| Crystal | Space group | System | Functional | Volume [Å³ per atom] | measured |
|---|---|---|---|---|---|
| PbSn4Se5 | I4/mmm | - | GGA-PBE | 28.5 | - |
| AlB2-type hafnium diboride | P6/mmm | - | r²SCAN | 9.9 | volume 9.90 Å³/atom (diffraction) |
| chalcopyrite zinc tin phosphide | I-42d | - | GGA-PBE | 23.2 | - |
| AuIn | P3m1 | -1% biaxial strain in the (0001) plane | GGA-PBE | 22.9 | - |
| CaMgHfGe2 | Cmmm | -2% biaxial strain in the (001) plane | GGA-PBE | 20.5 | - |
| SnTi2SiO8 | Cmm2 | - | SevenNet-0+D3(BJ) (machine-learned potential) | 10.3 | - |
| GeSn4 | R-3m | - | GFN1-xTB (tight binding) | 31.8 | - |
| MgSnPbBr6 | P312 | at 2 GPa | CHGNet 0.3.0 (machine-learned potential) | 30.3 | - |